First-principles data

[PET-OMAD-S (machine-learned potential)] PdNiGe2 (space group Pmn21), +3% uniaxial strain along [010]: average volume per atom = 14.6 Å³/atom
[DFT-PBEsol] C5 Si3 Ta3 (space group Cm): average volume per atom = 10.5 Å³/atom
[SCAN] SrIn2 (space group P6/mmm): average volume per atom = 30.6 Å³/atom
[DFT (LDA)] zirconium titanate (space group Cmmm), -1.5% [001] uniaxial strain: average volume per atom = 11.2 Å³/atom
[DFT-PBEsol] Hf2 S10 Sn1 Zr2 (space group R-3m): average volume per atom = 20.0 Å³/atom
[GFN1-xTB (tight binding)] C3 Si1 (space group P-4m2), (001) biaxial strain, ε = -2%: average volume per atom = 8.0 Å³/atom
[DFT-PBE] zincblende zinc sulfide, (001) biaxial strain, ε = +0.5%: average volume per atom = 20.8 Å³/atom [experiment: unstrained ZnS (F-43m): volume = 19.09 Å³/atom (diffraction)]
[DFT-PBE] beta-iron monoboride, (001) biaxial strain, ε = +1.2%: average volume per atom = 8.1 Å³/atom [experiment: unstrained FeB (Pnma): volume = 8.23 Å³/atom (300 K, diffraction)]
[DFT-PBE] molybdenum mononitride (space group P63mc): average volume per atom = 11.9 Å³/atom
[SevenNet-l3i5 (machine-learned potential)] Nb3 O8 Ta1 (space group Cmmm), (001) biaxial strain, ε = -1%: average volume per atom = 12.2 Å³/atom
[GFN1-xTB (tight binding)] 15R-silicon carbide (space group R3m): average volume per atom = 11.3 Å³/atom [experiment: SiC (P3m1): volume = 10.33 Å³/atom (diffraction)]
[DFT-PBEsol] Br1 Ca1 P1 Sr1 (space group P4/mmm): average volume per atom = 27.5 Å³/atom
[DFT-PBE] Cl1 Cs1 O3 (space group Pmn21), (100) biaxial strain, ε = +1.5%: average volume per atom = 21.7 Å³/atom [experiment: unstrained Cl1 Cs1 O3 (R3m): volume = 19.67 Å³/atom (298 K, diffraction)]
[PBE+U] NaMn8O13 (space group R-3): average volume per atom = 11.4 Å³/atom
[DFT (r2SCAN)] Sr2HfNbO6 (space group P4/mmm), at 3 GPa: average volume per atom = 13.4 Å³/atom
[DFT-PBEsol] Hf3NbC4 (space group Pm-3m), at 8 GPa: average volume per atom = 11.6 Å³/atom